VTe2 [P6_3mc], +2.25% biaxial strain in the (0001) plane / BEEF-vdW / V/N 28 Å³/atom; vs experiment: unstrained VTe2 (C2/m): volume = 24.47 Å³/atom (diffraction)